{"formula": "Cd3Zn4Te7", "sg": "R3m", "case": "Ga substituting for Zn (site 4 of 4), 8.33% Ga", "xc": "TM", "remark": "doubtful: the k-mesh, or the interpolation on it, may be too coarse", "calculated width of the largest electronic gap close to EF [eV]": 0.562}
{"formula": "KCdCO3F", "sg": "#188", "case": "Cl-on-O substitution (Cl(O)), 1 in 18", "xc": "vdW-DF3-opt1", "calculated width of the largest electronic gap close to EF [eV]": 2.452, "calculated electronic gap between occupied and empty levels [eV]": 0.000, "experimental value": "undoped KCdCO3F (P-6m2): optical gap 5.11 eV (powder, diffuse reflectance)"}
{"formula": "Al5NP4", "sg": "#82", "xc": "RS-DDH", "calculated width of the largest electronic gap close to EF [eV]": 2.183, "calculated electronic gap between occupied and empty levels [eV]": 2.183}
{"formula": "Y2VPO8", "sg": "I-4m2", "case": "N substituting for O (next to 1 P), 1 in 24", "xc": "HSE06", "calculated width of the largest electronic gap close to EF [eV]": 2.561, "calculated electronic gap between occupied and empty levels [eV]": 2.561, "total magnetization of the cell [μ_B]": 1, "maximum site-projected spin moment [μ_B]": 0.570}
{"formula": "WMo3Se3Te5", "sg": "P1", "case": "Sb substituting for Te (site 2 of 5), 1 in 10", "xc": "optB86b-vdW", "calculated width of the largest electronic gap close to EF [eV]": 0.496, "calculated electronic gap between occupied and empty levels [eV]": 0.000}
{"formula": "Ge2Sb4SeTe7", "sg": "Pm", "case": "neutral Sb-on-Ge antisite (site 1 of 2), 28-atom cell", "xc": "HSE06", "calculated width of the largest electronic gap close to EF [eV]": 0.241, "calculated electronic gap between occupied and empty levels [eV]": 0.000}
{"formula": "Pb5SnS3Se3", "sg": "#25", "xc": "HSE06", "calculated width of the largest electronic gap close to EF [eV]": 0.446, "calculated electronic gap between occupied and empty levels [eV]": 0.446}
{"formula": "K4Cu2PSb", "sg": "#38", "case": "Ba-on-K substitution (Ba(K)) (site 1 of 2), 1 in 16", "xc": "HSE06", "calculated width of the largest electronic gap close to EF [eV]": 1.633, "calculated electronic gap between occupied and empty levels [eV]": 0.000}